Simulation summary

At the GGA-PBE level, CuPtCo [I4mm] (same cell size and shape as CoNiCu) shows a magnetic moment of 0.60 μB/atom.
According to GGA-PBE, Ge3Si3N8 [P-6] ((0001) plane strained biaxially by -2%) has a volume of 11.3 Å³/atom.
At the GGA-PBE level, ZnCdO2 [P-4m2] (remark: doubtful: it includes the strain energy of another functional's geometry) shows a formation energy of -1.16 eV/atom.
At the PET-OMat-S (machine-learned potential) level, Pt8GeSi3 [Pm] shows a bulk modulus of 172 GPa.
According to PET-OMAD-S+D3(BJ) (machine-learned potential), GaScY2N4 [P2/m] (same cell size and shape as Y2ScInN4) (remark: without LO-TO splitting) has a highest zone-center phonon of 591 cm-1.
At the DFT-LDA level, AlPtRhFe [Pmmm] shows a density of states within about 0.2 eV of the Fermi level of 0.979 states/eV per atom, a mean Fermi velocity of 2.532 10⁵ m/s, a spin polarisation near the Fermi level of -72.91 % and a largest spin moment on one atom of 2.976 μB.
According to DFT-LDA, HgBa2CuO4 [P4/mmm] (+3% biaxial strain in the (001) plane) (remark: doubtful) has a longest distance from O to its first shell of neighbours of 1.958 Å.
According to GGA-PBE, Ga2NAs [P-4m2] has a computed band gap of 0.00 eV.
According to GGA-PBE, Tl3CdNa4 [P-4m2] ((100) plane strained biaxially by -1%) has a lattice constant c of 7.594 Å, a density of 6.296 g/cm³, a mean distance to the nearest neighbour of 3.242 Å, a shortest distance from Cd to its first shell of neighbours of 3.223 Å, a longest distance from Cd to its first shell of neighbours of 3.279 Å and a strain normal to the (100) plane of 0.572 %.
At the GGA-PBEsol level, Al4Co15 [P4/mmm] ((001) plane strained biaxially by -1%) shows a density of states within about 0.4 eV of the Fermi level of 1.461 states/eV per atom, a spin polarisation near the Fermi level of -66.02 %, a largest spin moment on one atom of 1.796 μB, an energy relative to the unstrained cell of 0.334 meV/atom and a mean in-plane stress, positive in tension of -0.538 GPa.
According to MACE-MPA-0 (machine-learned potential), TiTa2Si6 [C222] has a lowest optical phonon at the zone centre (negative if imaginary) of 123.1 cm⁻¹.
At the PET-OMat-S (machine-learned potential) level, chalcopyrite MgSiAs2 [I-42d] (remark: without LO-TO splitting) shows a highest zone-center phonon of 377 cm-1.
According to PW91, BaFe2ZrO6 [P4/mmm] has a density of states within about 0.2 eV of the Fermi level of 0.501 states/eV per atom and a spin polarisation near the Fermi level of -61.73 %.
At the GGA-PBE level, pre-perovskite TiPbO3 [I4/m] shows a volume of 15.3 Å³/atom. When it is measured, the volume is 14.65 Å³/atom (293 K, diffraction).
According to HSE06@PBE, HfZrO4 [P21/m] has a computed band gap of 6.28 eV.
According to PET-MAD-S 1.6 (machine-learned potential), ScInN2 [P3m1] has a lowest optical phonon at the zone centre (negative if imaginary) of 129.3 cm⁻¹.
According to RPBE, a 2D slab of MoNbS4 has a work function of 5.99 eV.
At the PBE+D3(BJ) level, ReMoS3Te [P3m1] (external pressure of 1.5 GPa) shows a change in volume of -2.946 %.
At the rev-vdW-DF2 level, MgSnO2 [P4/nmm] shows a density of 4.889 g/cm³, a mean distance to the nearest neighbour of 2.065 Å, a lattice constant a of 3.889 Å, a lattice constant c of 7.859 Å and a mean distance from the Mg site to its 4 nearest neighbours of 2.001 Å.
According to GGA-PBEsol, ScBiSe2Te [R3m] has a computed smallest direct gap of 0.705 eV.
According to SevenNet-0 (machine-learned potential), SnCa6O8 [Fm-3m] has a shear modulus (Hill average) of 59.03 GPa, a Young's modulus (Hill average) of 147.2 GPa, an elastic constant C11 of 171.0 GPa, an elastic constant C12 of 59.98 GPa, an elastic constant C44 of 61.52 GPa and a Poisson's ratio (Hill average) of 0.247.
According to GGA-PBE, bcc In has a density of 6.882 g/cm³, a mean distance to the nearest neighbour of 3.302 Å, a lattice constant a of 3.812 Å and a mean distance from the In site to its 8 nearest neighbours of 3.302 Å. Measurements on In (A6, I4/mmm) find a density of 7.31 g/cm³ (298 K).
According to GGA-PBEsol, NbTaLi2O6 [R3] ((11-20) in-plane biaxial strain of +2.25%, no out-of-plane cell relaxation) has a hole mass (harmonic mean over directions) of 1.838 m_e, an energy relative to the unstrained cell of 8.868 meV/atom and a mean in-plane stress, positive in tension of 6.197 GPa.
According to GGA-PBEsol, WMoN2 [P3m1] (-3% biaxial strain in the (0001) plane) has a strain normal to the (0001) plane of 2.044 %.